Calculated properties

orthorhombic TlPbI3 (Cmcm, #63), [001]–[100] shear strain: +1.5% by DFT-LDA -> calculated band gap 2.0 eV [observed: unstrained TlPbI3 (Cmcm): band gap = 2.3 eV (indirect)]
trigonal Pt4CoAl3 (P3m1, #156), at the lattice parameters of Rh4CoAl3 by DFT (PBEsol) -> calculated band gap 0.0 eV
spinel CdIn2O4 (Fd-3m, #227), +1.6% biaxial strain parallel to (001) by DFT (PBE) -> calculated band gap 0.8 eV
hexagonal TiTa8AlC6 (P-6m2, #187), -3% [11-20] uniaxial strain by PW91 -> calculated band gap 0.0 eV
cinnabar HgTe, +0.75% biaxial strain parallel to (0001) by DFT (PBEsol) -> calculated band gap 0.3 eV [observed: unstrained HgTe (phase not stated): band gap = 0.0 eV (zero-gap material)]
3R-WS2 (R3m, #160), -3.6% biaxial strain in (0001), no Poisson relaxation by HSE06@PBE -> calculated band gap 1.3 eV [observed: unstrained WS2 (3R, R3m): optical gap = 2.07 eV]
M-YTaO4 (C2/c) by PBE0@PBE -> calculated band gap 6.6 eV [observed: band gap = 5.0 eV (transmittance)]
Zr3GeO8 (I-42m), +2.4% biaxial strain in the (001) plane, other dimensions held by DFT-LDA -> calculated band gap 3.8 eV
cubic SrTiO3 (Pm-3m), started as Pmmm by DFT-LDA -> calculated band gap 1.8 eV [observed: band gap = 3.2 eV (powder, photoelectrochemical photocurrent spectrum)]
wurtzite GaP (P63mc, #186), +0.5% [1-100] uniaxial strain by GW (G0W0 from PBE) -> calculated band gap 2.1 eV [observed: GaP (P63mc): band gap = 2.19 eV (nanostructure, film, 10 K, photoluminescence excitation)]
Hg2SSe (P63mc) by DFT (PBEsol) -> calculated band gap 0.0 eV
hexagonal RbMgF3 (P63/mmc), -1.2% biaxial strain in the (0001) plane by DFT (PBE) -> calculated band gap 7.2 eV
monoclinic Hf3Ta3BC5 (Cm, #8), -0.8% biaxial strain parallel to (001) by DFT (PBEsol) -> calculated band gap 0.0 eV
hexagonal TiSiO4 (P63mc, #186) by rSCAN -> calculated band gap 4.4 eV
tetragonal La2YAlO6 (P4/mmm, #123) by DFT (PBEsol) -> calculated band gap 1.8 eV
rhombohedral LiPO3 (R-3c, #167) by HSE06@PBE -> calculated band gap 5.7 eV
trigonal CoCuSbP (P3m1, #156), +2% biaxial strain in (11-20), no Poisson relaxation by RPBE -> calculated band gap 0.0 eV
wurtzite ZnSe, +1% biaxial strain parallel to (0001) by HSE06@PBE -> calculated band gap 2.1 eV [observed: unstrained ZnSe (wurtzite, P63mc): band gap = 2.8 eV (300 K, direct)]
rhombohedral ordered Cs0.5Na0.5Cl (R-3m, #166) by HSE06@PBE -> calculated band gap 5.8 eV
rhombohedral ordered Sn0.75Ge0.25O2 (R-3, #148) by HSEsol -> calculated band gap 2.4 eV
PbZnS2 (P-6m2) by HSE06 hybrid DFT -> calculated band gap 0.7 eV
PdAuBi8 (C222), -2.25% uniaxial strain along [010], other dimensions held by DFT (PBE) -> calculated band gap 0.0 eV
rhombohedral Li2NbBiO6 (R-3, #148) by GW (G0W0 from PBE) -> calculated band gap 2.2 eV
tetragonal LiBGeO4 (I-4, #82), -2.4% biaxial strain parallel to (001) by DFT (PBE) -> calculated band gap 4.8 eV
hexagonal Mg2Pt (P6222, #180) by r2SCAN meta-GGA -> calculated band gap 0.0 eV
Al2O3 (Pna21) by HSE06@PBE -> calculated band gap 6.7 eV [observed: Al2O3 (phase not stated): band gap = 8.8 eV (direct)]
orthorhombic ordered Ga0.75Al0.25P0.5As0.5 (Pmm2, #25) by DFT (PBEsol) -> calculated band gap 1.2 eV
rhombohedral Hf4TiCN4 (R3m, #160), -4.5% biaxial strain in (0001), no Poisson relaxation by DFT (PBEsol) -> calculated band gap 0.0 eV
monoclinic NbW3S2Se6 (Cm, #8), +1.6% biaxial strain parallel to (001) by GFN1-xTB (tight binding) -> calculated band gap 0.0 eV
rhombohedral ordered Ga0.2Al0.8Sb (R3m, #160) by DFT (PBE) -> calculated band gap 0.5 eV [observed: Ga0.2Al0.8Sb (alloy, F-43m): band gap = 1.49 eV (300 K, cast ingot, p-type 8.6e17 to 2.8e18 cm-3, optical)]
cubic ordered Cs0.25K0.75Cl (Pm-3m, #221), -1.6% biaxial strain parallel to (001) by HSE06 hybrid DFT -> calculated band gap 5.8 eV
orthorhombic WRuO4 (Cmmm, #65), +2% biaxial strain parallel to (010) by rev-vdW-DF2 -> calculated band gap 0.0 eV